According to r2SCAN+rVV10, KCrCl3 (P2/m, #10) has an E_form of -1.72 eV/atom. As measured, KCrCl3 (phase not stated) has a formation enthalpy of -203.7 kcal/mol.
At the GGA-PBE level, Li5FeO4 (Aea2, #41) shows an E_form of -1.77 eV/atom.
At the GGA-PBE level, Rb4Li2La3H11 (I4mm, #107) shows an E_form of -0.38 eV/atom.
According to r2SCAN meta-GGA, KY5Ag4O10 (R-3m, #166) has an E_form of -2.59 eV/atom.
According to GGA-PBE, Sr2LuTaO6 (P2_1/c, #14) has an E_form of -3.17 eV/atom.
At the r2SCAN meta-GGA level, NaAlGe2As4 (I-4, #82) shows an E_form of -0.17 eV/atom.
At the r2SCAN meta-GGA level, Th3PaO8 (I4/mmm, #139) shows an E_form of -4.09 eV/atom.
According to HSE06 hybrid DFT, K2Pt3S4 (Fmmm) has an E_form of -0.86 eV/atom.
According to r2SCAN meta-GGA, FeCo3H (Pm-3m, #221) has an E_form of 0.04 eV/atom.
According to r2SCAN meta-GGA, K3N (P4/mmm) has an E_form of 0.41 eV/atom.
According to r2SCAN meta-GGA, K3VO4 (P2_1/m, #11) has an E_form of -2.37 eV/atom.
According to r2SCAN+rVV10, PON (Pca21) has an E_form of -1.09 eV/atom. As measured, PON (alloy, I-42d) has a formation enthalpy of -371.7 kJ/mol (298 K, high-temperature solution calorimetry in sodium molybdate melt).